First-principles data

According to SevenNet-0 (machine-learned potential), NaLaSn2O6 in P4/mmm, #123 has a bulk modulus K of 137 GPa.

At the rev-vdW-DF2 level, boron monoarsenide in P63/mmc, #194 (3 GPa) shows a bulk modulus K of 82 GPa. Measurements on BAs (cubic, F-43m) at ambient pressure find a bulk modulus of 148 GPa.

According to MACE-MPA-0 (machine-learned potential), Nb3Al5 in Pmmm, #47 has a bulk modulus K of 155 GPa.

At the PET-OMat-S (machine-learned potential) level, Ta2VCN2 in Amm2, #38 shows a bulk modulus K of 279 GPa.

According to GFN1-xTB (tight binding), gallium(III) arsenide in P63/mmc, #194 has a bulk modulus K of 66 GPa. When GaAs (F-43m) is measured, the bulk modulus is 74.8 GPa (single crystal, 300 K, from single-crystal elastic constants).

According to MACE-MPA-0+D3(BJ) (machine-learned potential), InAl5P6 in P3m1, #156 has a bulk modulus K of 90 GPa.

According to PET-OMat-S (machine-learned potential), Mg7Se2Te5 in R3m, #160 has a bulk modulus K of 36 GPa.

At the MACE-MPA-0 (machine-learned potential) level, Fe2CuPtB4 in Pm, #6 shows a bulk modulus K of 234 GPa.

At the MACE-MPA-0 (machine-learned potential) level, TaIrCo2 in P4/mmm, #123 shows a bulk modulus K of 292 GPa.

At the PET-OMat-S (machine-learned potential) level, Cr4AlGeC2 in P-6m2, #187 shows a bulk modulus K of 173 GPa.

According to GGA-PBEsol, ZnSnPSb in I212121, #24 has a bulk modulus K of 58 GPa.

At the WC level, fcc platinum shows a bulk modulus K of 277 GPa. As measured, Pt (Fm-3m) has a bulk modulus of 278 GPa.